| compound | space group | method | remark | bulk modulus [GPa] | experiment |
|---|---|---|---|---|---|
| Sr2SbSnAs | P21/m | PBEsol | - | 32 | - |
| In3Ga2PAs4 | Imm2 | PET-OMat-S (machine-learned potential) | - | 54 | - |
| K2NiBr5 | I4mm | PBEsol | - | 15 | - |
| Ti3S5Te | P31m | rVV10 | - | 36 | - |
| FePd₃ | I4/mmm | EAM (force field) | - | 199 | FePd3 (atomically ordered cubic (Cu3Au type), Pm-3m): bulk modulus = 188 GPa (single crystal, high-pressure single-crystal neutron diffraction) |
| NbV₂Al | I4/mmm | HSE06 | - | 166 | - |
| Ba4ZnCuO6 | C2/m | PET-OMat-S (machine-learned potential) | - | 75 | - |
| Au5Cu4 | I4/mmm | PBEsol | - | 171 | - |
| Cu₂CrInO₄ | C2/m | r²SCAN | not the ground state | 155 | - |
| Ni₄Ag₄Ge | I4/mmm | MACE-MPA-0 (machine-learned potential) | - | 111 | - |
| Hf2CuC | P63/mmc | PBEsol | - | 153 | - |
| RuCu₂ | Cmcm | PBEsol | - | 206 | - |
| MgHfGa2 | P4/mmm | SOGGA | - | 98 | - |
| AuInSn₂ | P4mm | PET-OMAD-S (machine-learned potential) | - | 61 | - |
| CaGa2Se2Te2 | C2 | PBEsol | - | 17 | - |
| In3P2As | Pmn21 | GFN1-xTB (tight binding) | - | 62 | - |